Computed values

Q: What does r²SCAN give for orthorhombic Ga3PAs2 (No. 71)?
A: The mass per unit volume is 5.933 g/cm3, the nearest-neighbor distance averaged over all atoms is 2.589 Å, the a-axis lattice constant is 3.682 Å, the lattice constant b is 5.269 Å, the unit cell dimension c is 11.25 Å and the average Ga-site bond length (6 nearest neighbors) is 2.631 Å.

Task: estimate the PBEsol result for monoclinic La3Ru2Ge3 (No. 12) (ε_biax = -2% in the (010) plane).
Answer: mean atomic volume 22 Å3/atom

Task: estimate the r2SCAN+rVV10 result for Cr2OTeCl2 (Pmmn) (at 1 GPa).
Answer: mean atomic volume 20 Å3/atom

Task: estimate the PBEsol result for cubic Ba3GeO (No. 221) (constrained to the Ba3SnO lattice).
Answer: B0 34 GPa

Q: What does HSE06 give for CoPSe (P21/c) (-1.2% biaxial strain in the (100) plane)?
A: The theoretical bandgap energy is 1.0 eV.

Task: estimate the LDA result for CsCl-type TaRu (under an applied pressure of 1.5 GPa).
Answer: theoretical bandgap energy 0.0 eV

Q: What does r²SCAN give for tetragonal Fe3Co3Pd2 (No. 99) (under an applied pressure of 12 GPa)?
A: The density of electronic states g(E) within roughly 0.2 eV on either side of the Fermi level is 0.446 states/eV per atom, the spin polarization ratio near the Fermi energy is -44.75 % and the largest single-site spin moment (m_max) is 3.077 μ_B.

Q: What does HSE06 give for monoclinic Cu2Al2GeO6 (No. 12)?
A: The theoretical minimum direct energy gap is 3.071 eV.

Task: estimate the HSE06 result for Ni8AuCuSn2 (P3m1).
Answer: theoretical bandgap energy 0.0 eV

Q: What does PBEsol give for orthorhombic chromium diboride (CrB2) (No. 65) (90° spiral magnetic order)?
A: The a-axis lattice constant is 2.933 Å, the lattice constant b is 5.102 Å, the unit cell dimension c is 2.999 Å, the mass per unit volume is 5.447 g/cm3 and the nearest-neighbor distance averaged over all atoms is 1.885 Å.
As measured, CrB2 (P6/mmm) has a density of 5.15 g/cm³.

Task: estimate the PBEsol result for Fe5Ni6Al (Immm) (+0.75% uniaxial strain along [001]).
Answer: net magnetic moment μ 1.3 μB/atom

Q: What does HSE06 give for monoclinic Cd2Ru3O8 (No. 12)?
A: The largest single-site spin moment (m_max) is 1.363 μ_B.

Q: What does LAK give for trigonal Y2ZrO3 (No. 164) (remark: doubtful: it includes the strain energy of another functional's geometry)?
A: The E_f is -2.8 eV per atom.

Q: What does PBEsol give for Cs2AgAuCl6 (I4/mmm) (+2.4% uniaxial strain along [001], other dimensions held)?
A: The harmonic average of the effective mass of holes over crystal directions is 0.336 m_0, the E_strained − E_unstrained is 1.187 meV atom⁻¹ and the stress along the uniaxial loading direction (positive for tension) is 0.650 GPa.

Q: What does PET-MAD-S 1.6 (machine-learned potential) give for tetragonal BaLuTe2Cl (No. 123)?
A: The B0 is 43 GPa.

Task: estimate the r2SCAN+rVV10 result for LiNbO3-type MgTiO3 (R3c) (+2% biaxial strain in the (0001) plane) (remark: doubtful).
Answer: conduction-band effective mass 1.96 m_0

Q: What does PBEsol+DMFT give for hexagonal molybdenum disulphide (MoS2) (No. 187)?
A: The maximum PM-phase persistent d-shell moment is 0.069 μ_B and the largest instantaneous d-shell moment m_inst is 1.719 μ_B.

Task: estimate the HSE06 result for rhombohedral Rb5CuBiSb (No. 160).
Answer: theoretical bandgap energy 0.9 eV

Task: estimate the r²SCAN result for cubic HgIn7 (No. 225).
Answer: density of electronic states g(E) within roughly 0.2 eV on either side of the Fermi level 0.362 states/eV per atom

Task: estimate the r²SCAN result for trigonal MoFeGaC (No. 164).
Answer: B0 193 GPa

Q: What does PBEsol give for hexagonal Sc3C2Ge (No. 194) (ε_biax = -1.5% in the (11-20) plane)?
A: The lattice strain Δd/d0 of the (11-20) planes is 1.548 %.

Q: What does r²SCAN give for monoclinic Rb2Al2BiAsH2 (No. 6) (remark: doubtful)?
A: The harmonic average of the effective mass of holes over crystal directions is 0.327 m_0.

Q: What does PBEsol give for cubic lanthanum orthoferrite (remark: doubtful)?
A: The E_f is -2.5 eV per atom.
As measured, LaFeO3 (Pnma) has a formation enthalpy of -2.801 eV/atom (compiled experimental thermochemistry).

Q: What does r²SCAN give for WAlO4 (C2/m) (+2.4% biaxial strain in the (001) plane)?
A: The theoretical bandgap energy is 1.4 eV.